Simulation summary

NbMoS4 (P-6m2), point defect Ta_Nb, 1 out of 4
functional: DFT (LDA)
remark: doubtful: it includes the strain energy of another functional's geometry
substitutional energy: -0.08 eV

zinc-blende GaAs (F-43m), (110) surface, 10.2 Å film
functional: HSE06@PBE
theoretical VBM–CBM gap: 1.37 eV
measured: bulk GaAs (zincblende, F-43m): band gap = 1.42 eV (300 K, spectroscopic ellipsometry)

wurtzite indium(III) nitride
functional: DFT-HSE06
theoretical minimum vertical band gap: 0.849 eV
measured: band gap = 0.7 eV (photoluminescence)

Sr2ZrRuO6 (I4/m)
functional: DFT-PBE
magnetization M: 0.20 μB/atom

WMoSi4 (Cmmm)
functional: SevenNet-l3i5 (machine-learned potential)
G_VRH: 99.25 GPa
isotropic Young's modulus in the Voigt–Reuss–Hill (VRH) scheme: 257.9 GPa
polycrystalline Poisson's ratio ν (Hill average): 0.299
longitudinal wave velocity of the polycrystalline aggregate: 6.594 km s⁻¹
transverse wave speed cT in a polycrystalline solid: 3.530 km s⁻¹
elastic Debye temperature θD: 491.4 K

zirconium titanate (ZrTiO4) (P21), (001) surface, 10.1 Å thick layer
functional: DFT-PBEsol
ionization potential (IP): 4.32 eV

platinum diarsenide (PtAs2) (P-3m1), neutral point defect As_Pt, As-rich environment, 27 atoms per supercell
functional: DFT (LDA)
remark: doubtful: it includes the strain energy of another functional's geometry
defect formation energy: 0.28 eV

thallium vanadium sulfide (Tl3VS4) (I-43m)
functional: DFT (LDA)
remark: doubtful: it includes the strain energy of another functional's geometry
ΔEf: -0.62 eV atom⁻¹